monoclinic MoO$_3$Sr (C2/m) by BEEF-vdW -> theoretical bandgap 0.00 eV
zincblende BP (F-43m), under uniaxial strain of -1.6% in the [001] direction by DFT (r2SCAN) (remark: without LO-TO splitting) -> highest Γ-point phonon frequency 828 cm-1 [measured: unstrained BP (zinc blende, F-43m): highest zone-centre phonon = 794 cm⁻¹ (300 K, Raman scattering)]